Computed values

With r2SCAN meta-GGA, we obtain for Ge2NiSr2 (C2/m, monoclinic) a lattice constant a of 11.72 angstrom, a unit-cell parameter b of 4.340 angstrom and a unit-cell parameter c of 10.82 angstrom.

With DFT (PBEsol), we obtain for Cd replacing Al (12-fold site) in Al3CoMn2 (P4/mmm, tetragonal) (1 in 12) a lattice constant a of 2.775 angstrom, a unit-cell parameter c of 9.763 angstrom, an avg. dopant–NN distance (12 neighbors) of 2.717 angstrom and a relative variation of the volume per atom of 2.378 %.

Calculations on PtSnU (P-62m, hexagonal) with DFT (PBEsol) yield a lattice constant a of 7.301 angstrom, a unit-cell parameter c of 4.144 angstrom, a crystallographic density Dx of 14.37 g/cm³, an average nearest-neighbor distance of 2.854 angstrom and a shortest nearest-neighbor distance of 2.769 angstrom.

Calculations on Co4Ga3Mn (R-3m, rhombohedral) with r2SCAN meta-GGA yield a lattice constant a of 4.034 angstrom and a unit-cell parameter c of 19.81 angstrom.

Calculations on Sr substituting for Ti in TiS3 (P21/m) (1 in 8) with r²SCAN+D3(BJ) yield a lattice constant a of 5.006 angstrom, a unit-cell parameter b of 3.487 angstrom, a unit-cell parameter c of 9.080 angstrom, an avg. dopant–NN distance (8 neighbors) of 2.948 angstrom and a relative variation of the volume per atom of 7.019 %.

With DFT (PBEsol), we obtain for Al replacing Sn in NiSn4 (P4/nbm, tetragonal) (6.25% Al) a lattice constant a of 6.194 angstrom, a unit-cell parameter c of 5.687 angstrom, an avg. dopant–NN distance (2 neighbors) of 2.559 angstrom and a relative variation of the volume per atom of -1.911 %.

Calculations on In4AlP4Sb (Cm) with r2SCAN meta-GGA yield a lattice constant a of 7.274 angstrom, a unit-cell parameter b of 4.199 angstrom and a unit-cell parameter c of 17.43 angstrom.

With r2SCAN meta-GGA, we obtain for Sc2Cu2Zn3 (C2/m) a lattice constant a of 9.048 angstrom, a unit-cell parameter b of 4.124 angstrom, a unit-cell parameter c of 6.351 angstrom, a crystallographic density Dx of 6.234 g/cm³, an average nearest-neighbor distance of 2.539 angstrom and a conventional unit cell angle β of 111.8 degrees.

With HSE06+D3, we obtain for As2OS2 (C2/m, monoclinic) a lattice constant a of 10.59 angstrom, a unit-cell parameter b of 3.841 angstrom, a unit-cell parameter c of 9.655 angstrom, a crystallographic density Dx of 3.983 g/cm³, an average nearest-neighbor distance of 2.073 angstrom and a conventional unit cell angle β of 102.3 degrees.

With r2SCAN meta-GGA, we obtain for Mg replacing Ni in In3Ni2 (P-3m1, trigonal) (1 in 12) a lattice constant a of 4.412 angstrom, a unit-cell parameter c of 5.351 angstrom, an avg. dopant–NN distance (11 neighbors) of 2.842 angstrom and a relative variation of the volume per atom of 2.554 %.

Calculations on Ba2SnZn (P21/m, monoclinic) with r2SCAN meta-GGA yield a lattice constant a of 7.062 angstrom, a unit-cell parameter b of 4.830 angstrom and a unit-cell parameter c of 9.505 angstrom.

Calculations on I substituting for Te (site 2 of 3) in WMo3Se5Te3 (Pm) (1 in 6) with r²SCAN+D3(BJ) yield a lattice constant a of 5.857 angstrom, a unit-cell parameter b of 3.387 angstrom, a unit-cell parameter c of 13.45 angstrom, an avg. dopant–NN distance (3 neighbors) of 2.778 angstrom and a relative variation of the volume per atom of -0.183 %.

With r2SCAN meta-GGA, we obtain for AlAs4Ga6P3 (Cm, monoclinic) a lattice constant a of 6.828 angstrom, a unit-cell parameter b of 3.941 angstrom and a unit-cell parameter c of 22.66 angstrom.

Calculations on Li replacing Zn in Au3SrZn2 (P6/mmm, hexagonal) (8.33% Li) with r2SCAN meta-GGA yield a lattice constant a of 5.833 angstrom, a unit-cell parameter c of 4.085 angstrom, an avg. dopant–NN distance (6 neighbors) of 2.644 angstrom and a relative variation of the volume per atom of -0.150 %.

Calculations on C substituting for O (site 1 of 4) in BaNb7O9 (P4/mmm) (1 in 18) with r2SCAN meta-GGA yield a lattice constant a of 4.205 angstrom, a unit-cell parameter c of 12.57 angstrom, an avg. dopant–NN distance (2 neighbors) of 1.996 angstrom and a relative variation of the volume per atom of 1.175 %.

With r2SCAN meta-GGA, we obtain for Y replacing Nb in Au2Nb (P6/mmm, hexagonal) (1 in 9) a lattice constant a of 4.683 angstrom, a unit-cell parameter c of 2.769 angstrom, an avg. dopant–NN distance (14 neighbors) of 3.040 angstrom and a relative variation of the volume per atom of 1.877 %.

With r2SCAN meta-GGA, we obtain for TaNbRu3Co3 (P-4m2) a lattice constant a of 3.768 angstrom and a unit-cell parameter c of 7.440 angstrom.

Calculations on C5TaTi5 (P-1, triclinic) with r2SCAN meta-GGA yield a lattice constant a of 4.350 angstrom, a unit-cell parameter b of 5.331 angstrom and a unit-cell parameter c of 6.158 angstrom.

Calculations on Cl replacing S (next to 3 Cd) in Cd3PbS4 (Cm, monoclinic) (1 in 16) with r2SCAN meta-GGA yield a lattice constant a of 15.05 angstrom, a unit-cell parameter b of 4.250 angstrom, a unit-cell parameter c of 6.957 angstrom, an avg. dopant–NN distance (3 neighbors) of 2.701 angstrom and a relative variation of the volume per atom of 1.635 %.

Calculations on GeO8ScSiTa (I-4m2, tetragonal) with r2SCAN meta-GGA yield a lattice constant a of 6.556 angstrom and a unit-cell parameter c of 6.053 angstrom.

With r2SCAN meta-GGA, we obtain for Nb replacing Ta in AlIrTaTc (F-43m, cubic) (12.5% Nb) a lattice constant a of 6.198 angstrom, an avg. dopant–NN distance (8 neighbors) of 2.687 angstrom and a relative variation of the volume per atom of 0.045 %.

Calculations on Ag2CaMg5 (Immm, orthorhombic) with r2SCAN meta-GGA yield a lattice constant a of 3.828 angstrom, a unit-cell parameter b of 8.726 angstrom, a unit-cell parameter c of 11.00 angstrom, a crystallographic density Dx of 3.411 g/cm³, an average nearest-neighbor distance of 2.878 angstrom and a shortest nearest-neighbor distance of 2.816 angstrom.

With r2SCAN meta-GGA, we obtain for fct CoPt a lattice constant a of 2.675 angstrom and a unit-cell parameter c of 3.730 angstrom. In experiments on it, a = 2.691, c = 3.684 Å (diffraction).

Calculations on Pd replacing Li in LaLi2NaP2 (P-3m1, trigonal) (1 in 18) with r2SCAN meta-GGA yield a lattice constant a of 4.316 angstrom, a unit-cell parameter c of 7.136 angstrom and a relative variation of the volume per atom of -0.061 %.